{"formula": "lead germanide PbGe", "sg": "F-43m", "case": "at 4 gigapascals", "xc": "PET-OMat-S (machine-learned potential)", "isotropic shear modulus μ (Hill approximation) [GPa]": 21.73, "Young's modulus (Voigt–Reuss–Hill average) [GPa]": 57.37, "elastic constant C11 [GPa]": 70.17, "elastic constant C12 [GPa]": 44.58, "elastic constant C44 [GPa]": 30.98}
{"formula": "BiSbSeTe2", "sg": "C2/m", "case": "C2/m configuration, 56% heteroatomic pairs", "xc": "PBE+D3(BJ)", "average volume per atom [Å³ per atom]": 30.6}
{"formula": "iron cobalt nickel boride FeCo2NiB2", "sg": "Cm", "case": "biaxially strained by +2% in the (010) plane, cell otherwise fixed", "xc": "GGA-PBEsol", "remark": "doubtful", "magnetic moment [μ_B/atom]": 0.68}
{"formula": "Br3Cs2I3Sn2", "sg": "Pmmm", "xc": "HSE06 hybrid DFT", "calculated smallest valence-to-conduction band gap at the same k-point [eV]": 0.947, "experiment": "Br3Cs2I3Sn2 (alloy, Pm-3m): band gap 1.56 eV (diffuse reflectance)"}
{"formula": "w-InN", "xc": "GFN1-xTB (tight binding)", "remark": "without LO-TO splitting", "highest phonon wavenumber at q = 0 (without LO–TO splitting) [1/cm]": 432, "experiment": "InN (F-43m): highest zone-centre phonon 457 cm⁻¹ (film, Raman scattering)"}
{"formula": "sodium chloride NaCl", "sg": "Fm-3m", "case": "using the NaBr cell parameters", "xc": "PBE+D3(BJ)", "mean clamped-ion dielectric constant": 2.398, "zero-frequency electronic refractive index (directional average)": 1.548, "ne − no": 0.000, "experiment": "unstrained NaCl (NaCl structure, Fm-3m): electronic permittivity 2.25 (square of refractive index); unstrained NaCl (halite, Fm-3m): refractive index 1.49 (at 10600 nm)"}
{"formula": "CaInCo2Al8", "sg": "Cmmm", "xc": "MACE-MPA-0 (machine-learned potential)", "average volume per atom [Å³ per atom]": 18.2}
{"formula": "T2-Al2C2Mg", "case": "-0.8% equibiaxial strain in (11-20)", "xc": "HSE06 hybrid DFT", "calculated smallest valence-to-conduction band gap at the same k-point [eV]": 3.841}
{"formula": "siderite (FeCO3)", "sg": "R-3c", "case": "+2% biaxial strain in the (11-20) plane, other dimensions held", "xc": "GGA-PBEsol", "magnetic moment [μ_B/atom]": 0.80}
{"formula": "cesium rhenium chloride Cs2ReCl6", "sg": "Fm-3m", "xc": "r2SCAN meta-GGA", "isotropic shear modulus μ (Hill approximation) [GPa]": 6.87, "Young's modulus (Voigt–Reuss–Hill average) [GPa]": 17.43, "elastic constant C11 [GPa]": 19.33, "elastic constant C12 [GPa]": 9.19, "elastic constant C44 [GPa]": 8.42, "largest local magnetic moment (spin contribution) [μ_B]": 2.485}
{"formula": "AsIn4P2Sb", "sg": "P-4m2", "case": "biaxially strained by +1.5% in the (001) plane, cell otherwise fixed", "xc": "PW91", "E(ε) − E(0) [meV/atom]": 3.593, "average in-plane stress (σxx + σyy)/2 (tensile > 0) [GPa]": 1.591}
{"formula": "intermetallic LaY", "sg": "P-6m2", "case": "at 8 gigapascals", "xc": "GGA-PBE", "average volume per atom [Å³ per atom]": 29.0}
{"formula": "EuSnSb2", "sg": "P3m1", "xc": "GGA-PBEsol", "mass per unit volume [g/cc]": 5.255, "mean distance to the closest neighbouring atom [Å]": 2.865, "a-axis length [Å]": 4.707, "lattice parameter c [Å]": 8.467, "average Sn-site bond length (4 nearest neighbors) [Å]": 2.893}
{"formula": "AuBr", "case": "sheet, -1% biaxial strain in its plane", "xc": "GGA-PBE", "ionization potential [eV]": 5.39}
{"formula": "Hg3PbSe2Te2", "sg": "R3m", "xc": "r2SCAN meta-GGA", "electronic DOS in a window of about ±0.2 eV centered on the Fermi energy [states/eV per atom]": 0.342}
{"formula": "intermetallic Co2PdPtNi2", "sg": "P3m1", "case": "uniaxial [0001] strain of +1.6%, laterally clamped", "xc": "GGA-PBEsol", "magnetic moment [μ_B/atom]": 0.92}